Q: What does DFT (PBEsol) give for CsAlMo₂O₈ (P3̄m1, No. 164)?
A: The volume is 17.9 Å3/atom.
Measurements on CsAlMo2O8 (P-3m1) find a volume of 17.87 Å³/atom (diffraction).

Task: estimate the AM05 result for HfGeO4 (P-421m).
Answer: volume 10.9 Å3/atom
In experiments on HfGeO4 (I41/a), the volume is 10.34 Å³/atom (diffraction).

Q: What does DFT (PBEsol) give for PbTeO₃ (P2₁/m, No. 11) (uniaxially strained by -2% along [010])?
A: The volume is 16.9 Å3/atom.
Experiment gives unstrained PbTeO3 (C2/c) a volume of 17.79 Å³/atom (diffraction).

Q: What does DFT (PBEsol) give for CsHgMoS₄ (F4̄3m, No. 216)?
A: The volume is 47.3 Å3/atom.

Task: estimate the DFT-LDA result for In₂Al₂NAs₃ (Pm, No. 6).
Answer: volume 20.6 Å3/atom

Q: What does DFT (PBE) give for HgPbSe₂ (P3m1, No. 156)?
A: The volume is 36.2 Å3/atom.

Q: What does CHGNet 0.3.0 (machine-learned potential) give for GeSiO4 (P321) (-1.6% biaxial strain in the (0001) plane)?
A: The volume is 16.6 Å3/atom.

Q: What does PET-OMAD-S (machine-learned potential) give for Hf₃Zr₂N₅ (Immm, No. 71) (-2% (100) biaxial strain)?
A: The volume is 11.2 Å3/atom.

Q: What does SevenNet-l3i5 (machine-learned potential) give for W₃GeSi₅ (Cm, No. 8)?
A: The volume is 14.0 Å3/atom.

Q: What does rev-vdW-DF2 give for Sc₂Ge₂Te₅ (P3̄m1, No. 164) (at 4 GPa)?
A: The volume is 26.2 Å3/atom.

Task: estimate the rev-vdW-DF2 result for Ge4SSe2Te (Pm).
Answer: volume 24.1 Å3/atom

Task: estimate the DFT (PBEsol) result for Ga₂NP (P3m1, No. 156).
Answer: volume 15.5 Å3/atom